We ran DFT-PBE on Ba2PbOsO6 (space group Fm-3m) (at 3 GPa) and found that its net spin moment is 0.2 μB per atom.
We ran DFT-PBEsol on CdMn2O3 (space group C2/m) (spins alternating (010) planes) and found that its net spin moment is 0.0 μB per atom.
When FeMn2Pb2O8 (space group P2_1/m) is calculated with DFT (r2SCAN), the net spin moment is 0.0 μB per atom.
We ran DFT-PBEsol on Mn2Ni3Zn (space group P4/mmm) (remark: doubtful) and found that its net spin moment is 1.4 μB per atom.
When cubic spinel CuRh2O4 is calculated with DFT-PBEsol, the net spin moment is 0.1 μB per atom.
We ran DFT-PBEsol on BaSrCoO3 (space group Imm2) (external pressure of 3 GPa) and found that its net spin moment is 0.2 μB per atom.
When Ta3VC4 (space group Pm-3m) (in the unit cell of Hf3VC4) is calculated with rev-vdW-DF2 (remark: doubtful), the net spin moment is 0.0 μB per atom.
We ran DFT-PBEsol on CuCrS2 (space group R-3m) (-3% uniaxial strain along [0001]) and found that its net spin moment is 0.0 μB per atom.
When CoGaO3 (space group Cmcm) is calculated with PBE+U, the net spin moment is 0.0 μB per atom.
We ran DFT-PBE on FeCo7 (space group Pmm2) and found that its net spin moment is 1.7 μB per atom.
We ran revTPSS on FeNi2 (space group Cmmm) and found that its net spin moment is 1.4 μB per atom. In the lab, FeNi2 (alloy, Fm-3m) shows a saturation moment per atom of 1.444 μB (2 K, SQUID).
When LaFeS3 (space group Pm-3m) is calculated with DFT-PBE, the net spin moment is 0.5 μB per atom.
We ran SCAN on MnFeAl2 (space group P4/mmm) and found that its net spin moment is 1.2 μB per atom. Measurements on MnFeAl2 (alloy, Pm-3m) find a saturation moment per atom of 0.4725 μB (5 K, vibrating sample magnetometry).
When Fe4Co3 (space group R3) (external pressure of 10 GPa) is calculated with DFT-PBE (remark: doubtful), the net spin moment is 1.2 μB per atom.
When NaLiFe2O4 (space group Imma) is calculated with PBE+U, the net spin moment is 0.0 μB per atom.
We ran rev-vdW-DF2 on MnVN2Br2 (space group P-6m2) and found that its net spin moment is 0.9 μB per atom.
When FeAuNi2 (space group Pmma) is calculated with revPBE, the net spin moment is 1.1 μB per atom.
When GdScSi4 (space group I-4m2) is calculated with DFT-PBEsol, the net spin moment is 1.1 μB per atom.
When MnFeAlAs (space group P21) (+1% uniaxial strain along [100]) is calculated with LAK, the net spin moment is 1.1 μB per atom.
When Fe3Co2Pt (space group P-3m1) (under +3.38% shear between [11-20] and [0001]) is calculated with DFT-PBEsol, the net spin moment is 2.0 μB per atom.
We ran DFT-PBEsol on FePt2Ni (space group Pmmm) (+2.4% uniaxial strain along [001], other dimensions held) and found that its net spin moment is 1.0 μB per atom.
We ran DFT-PBEsol on FeCoTe2 (space group Imm2) (+2.4% (001) biaxial strain) and found that its net spin moment is 0.4 μB per atom.
We ran DFT (r2SCAN) on AuMnVF6 (space group P4_2nm) and found that its net spin moment is 0.8 μB per atom.
When CrFePt3Ni3 (space group P-4m2) is calculated with DFT-PBE, the net spin moment is 1.0 μB per atom.
We ran DFT-PBE on VO2 (space group Pmc2_1) (remark: not the ground state) and found that its net spin moment is 0.0 μB per atom.
We ran DFT-PBEsol on Co2PdFe (space group P2_1/m) ((001) biaxial strain, ε∥ = -2.25%, ε⊥ = 0) and found that its net spin moment is 1.5 μB per atom.
When Sr2RuNbO6 (space group P4/mmm) is calculated with hybrid DFT (HSE06), the net spin moment is 0.1 μB per atom.
We ran HSEsol on Li2MnO2F (space group Cc) and found that its net spin moment is 0.7 μB per atom.
We ran DFT-PBEsol on WCo2 (space group I4/mmm) and found that its net spin moment is 0.7 μB per atom.
When KLi7Fe2O6 (space group C2/m) is calculated with DFT (r2SCAN), the net spin moment is 0.0 μB per atom.
We ran LAK on cubic CoPb2TeO6 (remark: not the ground state) and found that its net spin moment is 0.3 μB per atom.
When NiAs-type MnSe (-1% (0001) biaxial strain) is calculated with DFT (LDA), the net spin moment is 0.0 μB per atom.